ScNbGe₂ (space group #31), biaxial ε∥ = +1.5%, (100) plane by PBEsol -> electronic density of states near the Fermi level (within about 0.2 eV) 0.291 states/eV per atom
Co₄Al₃Fe (space group #229) by LDA -> electronic density of states near the Fermi level (within about 0.2 eV) 0.494 states/eV per atom, near-EF spin polarization 44.90 %, maximum atom-resolved spin moment 2.561 μ_B
eta2-AlCu, biaxial ε∥ = +1.2%, (100) plane by AM05 -> electronic density of states near the Fermi level (within about 0.2 eV) 0.215 states/eV per atom
yttrium nitride (YN) (space group #225), in the unit cell of InN by PBE (remark: doubtful) -> electronic density of states near the Fermi level (within about 0.2 eV) 0.022 states/eV per atom
rock-salt LaS (space group Fm-3m), at 1.5 GPa by PBEsol -> electronic density of states near the Fermi level (within about 0.2 eV) 0.536 states/eV per atom, average vF 7.335 10⁵ m/s
RuCoNiSi₆ (space group #44) by revPBE -> electronic density of states near the Fermi level (within about 0.2 eV) 0.328 states/eV per atom
NbMo7 (space group Im-3m) by PBE -> electronic density of states near the Fermi level (within about 0.2 eV) 0.582 states/eV per atom
T′-praseodymium cuprate by PBE -> electronic density of states near the Fermi level (within about 0.2 eV) 1.739 states/eV per atom, near-EF spin polarization 95.49 %, maximum atom-resolved spin moment 1.710 μ_B; vs expt.: ordered moment 0.4 μB (for Cu, at a low temperature, by neutron scattering)
WAl₂ (space group #225), in the unit cell of TaAl₂ by PBE -> electronic density of states near the Fermi level (within about 0.2 eV) 1.222 states/eV per atom, average vF 3.372 10⁵ m/s
PbPt₂O₃ (space group #65) by r2SCAN -> electronic density of states near the Fermi level (within about 0.2 eV) 0.362 states/eV per atom
CuInSn (space group #8) by LDA (remark: doubtful) -> electronic density of states near the Fermi level (within about 0.2 eV) 0.323 states/eV per atom
Ag₂CdTl (space group #25) by PBE -> electronic density of states near the Fermi level (within about 0.2 eV) 0.305 states/eV per atom, average vF 10.04 10⁵ m/s
B2 SbIn by rev-vdW-DF2 -> electronic density of states near the Fermi level (within about 0.2 eV) 0.593 states/eV per atom, average vF 11.42 10⁵ m/s
Sr₂LaBiO₆ (space group #123) by PBEsol (remark: doubtful) -> electronic density of states near the Fermi level (within about 0.2 eV) 0.245 states/eV per atom
Fe₆GaBi (space group #187) by WC -> electronic density of states near the Fermi level (within about 0.2 eV) 0.674 states/eV per atom, near-EF spin polarization -2.54 %, maximum atom-resolved spin moment 2.392 μ_B
MnAg₂Sn (space group #225) by r2SCAN+rVV10 -> electronic density of states near the Fermi level (within about 0.2 eV) 0.243 states/eV per atom, average vF 9.010 10⁵ m/s, near-EF spin polarization -23.80 %, maximum atom-resolved spin moment 4.238 μ_B
PbTaNb₂O₆ (space group #38) by MS2 (remark: doubtful) -> electronic density of states near the Fermi level (within about 0.2 eV) 0.316 states/eV per atom
thorium diantimonide (ThSb₂) (space group #129), biaxial ε∥ = +0.75%, (110) plane by r2SCAN -> electronic density of states near the Fermi level (within about 0.2 eV) 0.368 states/eV per atom, total energy per atom referenced to zero strain 1.813 meV atom⁻¹, average in-plane stress (tensile positive) 1.240 GPa
RuPdNi2Ge4 (space group Pm) by r2SCAN -> electronic density of states near the Fermi level (within about 0.2 eV) 0.326 states/eV per atom
HfZr₃CN₃ (space group #160), +2.4% (0001) biaxial strain, out-of-plane dimension fixed by PBE -> electronic density of states near the Fermi level (within about 0.2 eV) 0.326 states/eV per atom, total energy per atom referenced to zero strain 24.05 meV atom⁻¹, average in-plane stress (tensile positive) 12.59 GPa
Sb3InO4Se2 (space group Amm2), at 16 GPa by r2SCAN+D3(BJ) -> electronic density of states near the Fermi level (within about 0.2 eV) 0.049 states/eV per atom
lanthanum aluminum germanide (LaAlGe) (space group #109), +1.5% [110] uniaxial strain, lateral dimensions fixed by PBEsol -> electronic density of states near the Fermi level (within about 0.2 eV) 0.246 states/eV per atom
Ni₂GeSi (space group #26), under +6.75% shear between [010] and [001] by PBE -> electronic density of states near the Fermi level (within about 0.2 eV) 0.312 states/eV per atom, total energy per atom referenced to zero strain 21.06 meV atom⁻¹, stress in shear 7.619 GPa
Bi₂TiAlO₆ (space group #87) by LDA (remark: doubtful) -> electronic density of states near the Fermi level (within about 0.2 eV) 0.333 states/eV per atom
Mo2CoNiSi2 (space group R-3m), -0.75% uniaxial strain along [11-20] by optB88-vdW -> electronic density of states near the Fermi level (within about 0.2 eV) 0.657 states/eV per atom
CoNiCu₂ (space group #156), biaxial ε∥ = -2.4%, (0001) plane by LDA -> electronic density of states near the Fermi level (within about 0.2 eV) 0.677 states/eV per atom, near-EF spin polarization -33.04 %, maximum atom-resolved spin moment 1.529 μ_B
Fe₂Co₂N (space group #123) by LAK -> electronic density of states near the Fermi level (within about 0.2 eV) 0.493 states/eV per atom, near-EF spin polarization -79.89 %, maximum atom-resolved spin moment 2.903 μ_B
PtCoSi₂ (space group #26), +2.4% strain applied along the [100] axis by PBEsol -> electronic density of states near the Fermi level (within about 0.2 eV) 0.195 states/eV per atom
fluorite-type cobalt disilicide, biaxial ε∥ = +1.6%, (001) plane by r2SCAN -> electronic density of states near the Fermi level (within about 0.2 eV) 0.327 states/eV per atom, average vF 7.788 10⁵ m/s
PtNiSi2 (space group Pmc21), +3% shear strain between [100] and [010] by PBEsol -> electronic density of states near the Fermi level (within about 0.2 eV) 0.238 states/eV per atom, total energy per atom referenced to zero strain 4.052 meV atom⁻¹, stress in shear 3.243 GPa
AgGaSSe (space group #187), in the unit cell of InGaSSe by PBE+D3(BJ) -> electronic density of states near the Fermi level (within about 0.2 eV) 0.392 states/eV per atom
LuCuSn (space group #186), biaxial ε∥ = -0.8%, (101̄0) plane by PBEsol -> electronic density of states near the Fermi level (within about 0.2 eV) 0.160 states/eV per atom, total energy per atom referenced to zero strain 1.585 meV atom⁻¹, average in-plane stress (tensile positive) -1.395 GPa